DFT results

Q: What does r2SCAN give for tetragonal W-Zn-Ag compound WZn2Ag (P4/mmm)?
A: The average volume per atom is 15.0 Å3/atom.

Task: estimate the MACE-MPA-0 (machine-learned potential) result for orthorhombic Ba-Pd-Ga compound Ba2Pd3Ga (Pmm2).
Answer: average volume per atom 27.3 Å3/atom

Q: What does HSE06 give for monoclinic BiCdK3MgO6 (C2)?
A: The average volume per atom is 14.5 Å3/atom.

Task: estimate the r2SCAN result for tetragonal Ti-Au compound TiAu2 (P4/nmm).
Answer: average volume per atom 17.1 Å3/atom
As measured, TiAu2 (I4/mmm) has a volume of 16.74 Å³/atom (diffraction).